First-principles data

## GaCr4S8 (space group F-43m)
hybrid DFT (HSE06) results
theoretical VBM–CBM gap: 0.00 eV

## Na3PaTi2Te6 (space group C2/m)
hybrid DFT (HSE06) results
theoretical VBM–CBM gap: 0.69 eV

## alpha-BiI
hybrid DFT (HSE06) results
theoretical VBM–CBM gap: 1.17 eV
measured: band gap = 0.17 eV (roughly, a direct gap, at 80 K, by angle-resolved photoemission, on a single crystal)

## Sr2PbNiO5 (space group Cmc21)
r2SCAN+U results
theoretical VBM–CBM gap: 0.84 eV

## SrPdPuS3 (space group P21/m)
hybrid DFT (HSE06) results
theoretical VBM–CBM gap: 0.00 eV

## Na2BaPbSb2 (space group Pmc21)
r2SCAN+rVV10 results
theoretical VBM–CBM gap: 0.29 eV

## YRuSb (space group Pnma)
DFT (r2SCAN) results
theoretical VBM–CBM gap: 0.00 eV

## Ag2BiAlS4 (space group Pmn21)
hybrid DFT (HSE06) results
theoretical VBM–CBM gap: 1.98 eV

## TiCo2Ga5 (space group I4/mmm)
DFT (r2SCAN) results
theoretical VBM–CBM gap: 0.00 eV

## Li3NiIn2O6 (space group C2/m)
hybrid DFT (HSE06) results
theoretical VBM–CBM gap: 1.97 eV

## anhydrous carnotite (KUVO6)
DFT (r2SCAN) results
theoretical VBM–CBM gap: 2.44 eV

## NaHgIF2 (space group P21/m)
hybrid DFT (HSE06) results
theoretical VBM–CBM gap: 2.80 eV

## MnCrN2 (space group I-42d)
DFT (r2SCAN) results
theoretical VBM–CBM gap: 0.00 eV

## RbGdHgS3 (space group Cmcm)
hybrid DFT (HSE06) results
theoretical VBM–CBM gap: 2.93 eV

## Rb2HPO3 (space group Pnma)
hybrid DFT (HSE06) results
theoretical VBM–CBM gap: 6.73 eV

## Na2UTiSe4 (space group P2/m)
hybrid DFT (HSE06) results
theoretical VBM–CBM gap: 1.12 eV